KCrSb4 [Pnma, no. 62]
functional: DFT (PBE)
average volume per atom: 30 Å³/atom

TiW2 [P-3m1, no. 164]
functional: DFT (PBEsol)
average volume per atom: 16 Å³/atom

WMoSe2Te2 [P-6m2, no. 187]
functional: PBE+D3(BJ)
average volume per atom: 22 Å³/atom

LaScS3 [Pnma], -1.5% biaxial strain in the (010) plane
functional: PET-MAD-S 1.6 (machine-learned potential)
average volume per atom: 23 Å³/atom

Ge [P43212]
functional: DFT (PBEsol)
average volume per atom: 21 Å³/atom
measured: volume = 20.45 Å³/atom (diffraction)

GaS (gallium monosulfide) [P63mc, no. 186]
functional: vdW-DF-C09
average volume per atom: 22 Å³/atom
measured: GaS (P63/mmc): volume = 21.57 Å³/atom (diffraction)

InGaPAs [P-4m2], -2.4% biaxial strain in the (110) plane
functional: PET-OMat-S (machine-learned potential)
average volume per atom: 24 Å³/atom

La3Ni4Si4 [Immm, no. 71], (001) in-plane biaxial strain of +0.5%
functional: PET-MAD-S 1.6 (machine-learned potential)
average volume per atom: 19 Å³/atom

L12 TiPd3
functional: DFT (PBE)
average volume per atom: 15 Å³/atom
measured: volume = 13.94 Å³/atom (diffraction)

RuCo3PtSi10 [Imm2]
functional: DFT (r2SCAN)
average volume per atom: 14 Å³/atom

AlN [Fm-3m]
functional: DFT (PBEsol)
average volume per atom: 8 Å³/atom
measured: AlN (P63mc): volume = 10.43 Å³/atom (diffraction)

LiMnF3 [R-3, no. 148]
functional: PET-OMat-S (machine-learned potential)
average volume per atom: 12 Å³/atom

In2GaAlN4 [Ama2, no. 40]
functional: DFT (r2SCAN)
average volume per atom: 13 Å³/atom

Fe4Co5Pt [Cmmm, no. 65], -0.5% uniaxial deformation along [001]
functional: DFT (PBEsol)
average volume per atom: 11 Å³/atom

β-HGaO2, (001) in-plane biaxial strain of +2%
functional: DFT (r2SCAN)
average volume per atom: 8 Å³/atom
measured: unstrained HGaO2 (Pnma): volume = 8.22 Å³/atom (293 K, diffraction)

PbAl2Te4 [I422, no. 97]
functional: rev-vdW-DF2
average volume per atom: 33 Å³/atom

MoGeSi [P21/m], +1% uniaxial strain along [100]
functional: PET-OMat-S (machine-learned potential)
average volume per atom: 15 Å³/atom

CdZnS2 [Ima2, no. 46], (100) in-plane biaxial strain of -4.5%
functional: PET-OMat-S+D3(BJ) (machine-learned potential)
average volume per atom: 21 Å³/atom

wurtzite GaN [P63mc], +1% uniaxial strain along [11-20]
functional: PET-OMat-S (machine-learned potential)
average volume per atom: 12 Å³/atom
measured: unstrained GaN (P63mc): volume = 11.52 Å³/atom (diffraction)

NaMoO2 [R-3m, no. 166]
functional: DFT (PBE)
average volume per atom: 11 Å³/atom

Sn3Si4C5Ge2 [Cm, no. 8], at p = 4.5 GPa
functional: DFT (r2SCAN)
average volume per atom: 15 Å³/atom

MoCo9 [P-6m2, no. 187], (0001) in-plane biaxial strain of -1.6%
functional: EAM (force field)
average volume per atom: 11 Å³/atom

Li2CdSnGa2 [R3m, no. 160]
functional: DFT (PBEsol)
average volume per atom: 21 Å³/atom

Mg5S3Se2 [R3m, no. 160]
functional: DFT-LDA
average volume per atom: 24 Å³/atom